Task: estimate the PBEsol result for CuAu-ordered Ga0.5In0.5P (space group P-4m2) (+1.6% biaxial strain in the (001) plane).
Answer: theoretical energy band gap 0.84 eV
Experimentally, unstrained Ga0.5In0.5P (alloy, F-43m) has a band gap of 1.9 eV (298 K, direct, random alloy (disordered Ga/In)).

Task: estimate the PET-OMat-S (machine-learned potential) result for YMn2Sb2 (space group P-3m1).
Answer: ΔEf -0.26 eV atom⁻¹

Q: What does rev-vdW-DF2 give for TaW2MoS8 (space group Pmm2)?
A: The V/N is 18.2 A^3/atom.

Task: estimate the PET-OMat-S (machine-learned potential) result for Mo6PtAl (space group Pm-3) (-1.5% uniaxial strain along [110]).
Answer: energy relative to the unstrained structure 2.346 meV atom⁻¹ and tension-positive uniaxial stress -3.193 GPa

Task: estimate the PBEsol result for Pb2TiSnO6 (space group Pmm2) (at 8 GPa).
Answer: length of lattice vector a 3.944 Å, b-axis length 7.836 Å, cell length c 4.022 Å, density 9.043 g/cm³, nearest-neighbor distance averaged over all atoms 2.033 Å and minimum distance from Sn to its nearest neighbors 1.968 Å

Q: What does PBEsol give for TaVSe5 (space group P2/m)?
A: The DOS within ~0.4 eV of EF is 0.553 states/eV per atom, the spin polarization P close to the Fermi level is 19.09 % and the max. atomic spin moment ms is 0.676 μ_B.

Q: What does PBE give for rammelsbergite (nickel diarsenide)?
A: The density is 6.910 g/cm³, the nearest-neighbor distance averaged over all atoms is 2.365 Å, the length of lattice vector a is 4.779 Å, the b-axis length is 5.834 Å, the cell length c is 3.595 Å and the ⟨d⟩ from the As site to its 4 NNs is 2.419 Å.
When NiAs2 (Pnnm) is measured, the density is 6.97 g/cm³ (rammelsbergite, specific gravity of mineral) and a = 4.758, b = 5.795, c = 3.545 Å (powder, on the paper's own axes).

Q: What does PET-MAD-S 1.6 (machine-learned potential) give for K2AgI3 (space group P-3m1)?
A: The ΔEf is -1.33 eV atom⁻¹.

Task: estimate the PBE result for Sr2PdO3 (space group Immm) (+1.2% biaxial strain in the (001) plane).
Answer: theoretical energy band gap 0.17 eV

Task: estimate the MACE-MPA-0 (machine-learned potential) result for nichromite (nickel(II) chromite) (-0.75% uniaxial strain along [001]).
Answer: V/N 10.7 A^3/atom
Measurements on unstrained NiCr2O4 (Fd-3m) find a volume of 10.24 Å³/atom (302 K, diffraction).

Q: What does PBEsol give for KCrP2O7 (space group C2)?
A: The ⟨d⟩ from the P site to its 4 NNs is 1.555 Å.

Q: What does PBE give for NiFe (space group P4/nmm) (started as P4/nmm)?
A: The net magnetic moment μ is 1.54 μ_B/atom.
Experimentally, NiFe (alloy, Fm-3m) has a saturation moment per atom of 1.64 μB (magnetic induction).

Q: What does PBEsol give for RbGaTe2 (space group P63/mmc)?
A: The minimum optical phonon frequency ω_min at the Γ point (imaginary modes negative) is 25.87 cm-1.

Q: What does r²SCAN give for an isolated sheet of BiSbSTe2 (+4.5% biaxial strain in its plane) (remark: doubtful)?
A: The ionisation energy is 5.62 eV.

Task: estimate the rVV10 result for rock salt tantalum(IV) carbide (space group Fm-3m).
Answer: V/N 11.5 A^3/atom
When it is measured, the volume is 11.04 Å³/atom (diffraction).

Task: estimate the MACE-MPA-0 (machine-learned potential) result for ordered W0.5Mo0.5Ge0.5Si1.5 (space group Amm2).
Answer: ΔEf -0.32 eV atom⁻¹

Q: What does GFN1-xTB (tight binding) give for Si2CGe (space group P3m1) (-3.6% uniaxial strain along [0001], other dimensions held) (remark: without LO-TO splitting)?
A: The top zone-centre optical mode is 715 cm-1.

Q: What does PBE give for Eu3CdO4 (space group Pm-3m)?
A: The DOS within ~0.2 eV of EF is 0.958 states/eV per atom, the spin polarization P close to the Fermi level is 92.60 %, the Hill-averaged shear modulus GH is 48.82 GPa, the polycrystalline Young's modulus (Hill) is 125.0 GPa, the C11 is 169.7 GPa and the C12 is 57.66 GPa.

Q: What does revTPSS give for sodium lanthanum titanate (space group Fm-3m) (remark: doubtful)?
A: The hole effective mass mh* harmonically averaged over directions is 1.295 m_e.

Q: What does SevenNet-l3i5 (machine-learned potential) give for TaMo2N3 (space group P-3m1)?
A: The V/N is 10.7 A^3/atom.

Q: What does PBE give for Ba2FeNbO6 (space group P4/mmm)?
A: The DOS within ~0.2 eV of EF is 0.256 states/eV per atom, the spin polarization P close to the Fermi level is -44.87 % and the max. atomic spin moment ms is 3.347 μ_B.

Task: estimate the GW (G0W0 from PBE) result for hexagonal lanthanum trichloride.
Answer: theoretical direct band gap 7.272 eV
When LaCl3 (P63/m) is measured, the optical gap is 6.53 eV (10 K, luminescence excitation spectrum).

Task: estimate the revPBE+D3(BJ) result for Hg2SeS (space group P-4m2).
Answer: V/N 27.4 A^3/atom

Task: estimate the HSE06@PBE result for Ga5AlN6 (space group Cm).
Answer: theoretical energy band gap 3.29 eV